Formula, Space group, System, Theory, Remark, Result, observed
B20 nickel monosilicide, -, -, PET-OMAD-S (machine-learned potential), -, cell volume per atom 11.2 Å³/atom, NiSi (Pnma): volume = 12.15 Å³/atom (diffraction)
FeMnV2, "P4/mmm, No. 123", "neutral Vac_Mn, 32-atom supercell", DFT (PBEsol), -, mean density of states in a window of roughly ±0.4 eV centred on EF 0.905 states/eV per atom; spin polarization P close to the Fermi level 18.84 %; total magnetic moment per cell 2.581 Bohr magnetons; largest local magnetic moment (spin contribution) 0.698 Bohr magnetons, -
SnGeO4, I-4m2, "(100) surface, 7.8 Å film", HSE06@PBE, -, theoretical lowest direct band-gap energy E_dir 3.664 eV, -
rock-salt GeC, Fm-3m, "N substituting for C, 1 in 16", optB86b-vdW, -, mean density of states in a window of roughly ±0.4 eV centred on EF 0.319 states/eV per atom, -
(100)-oriented W3Ta2Ti surface, "P2/m, No. 10", 11.2 Å thick film, r2SCAN meta-GGA, -, mean density of states in a window of roughly ±0.2 eV centred on EF 1.112 states/eV per atom, -
L12 Fe3Ni, Pm-3m, -, PET-OMat-S (machine-learned potential), -, heat of formation 0.05 eV atom⁻¹, -
In2GeSiO7, "Cm, No. 8", -, DFT (PBE), doubtful, direction-averaged hole mass mh (harmonic mean) 2.485 m0, -
(11-20)-oriented HgCdSTe surface, "P3m1, No. 156", 8.7 Å thick film, HSE06 hybrid DFT, -, valence band maximum below the vacuum level 5.93 eV, -
(110)-oriented Ru2CrSi surface, "Fm-3m, No. 225", 8.3 Å thick film, PET-OMat-S (machine-learned potential), not the ground state, γ_surf 2.37 J/m^2, -
SnGe2, P3m1, "(11-20) surface, 6.3 Å film, hydrogen-capped", DFT (PBEsol), -, surface formation energy with respect to the bulk and H2 molecules 0.354 J/m^2, -
(010)-oriented SnCdAg2 surface, "P2_1/m, No. 11", 7.2 Å thick film, DFT (PBE), -, γ_surf 0.47 J/m^2, -
face-centered cubic elemental magnesium, -, "Li_Mg, 1-in-27 replacement", r2SCAN meta-GGA, -, energy of substitution -0.08 eV, -
Rh6MgAs4, "P-6m2, No. 187", "Pt_Rh (4-fold site), 1-in-18 replacement", DFT (PBE), -, mean density of states in a window of roughly ±0.4 eV centred on EF 0.460 states/eV per atom, -
ZrPtGe, F-43m, "(110) surface, 10.8 Å film", WC, -, conduction band minimum below the vacuum level 3.53 eV, -
In2PAs, I-42d, -, DFT (PBE), doubtful: it includes the strain energy of another functional's geometry, heat of formation -0.22 eV atom⁻¹, -
PtFe, C2/m, "neutral Pt vacancy, 32-atom cell", DFT (PBEsol), -, mean density of states in a window of roughly ±0.4 eV centred on EF 0.971 states/eV per atom; spin polarization P close to the Fermi level -57.90 %; total magnetic moment per cell 51.18 Bohr magnetons; largest local magnetic moment (spin contribution) 2.966 Bohr magnetons, -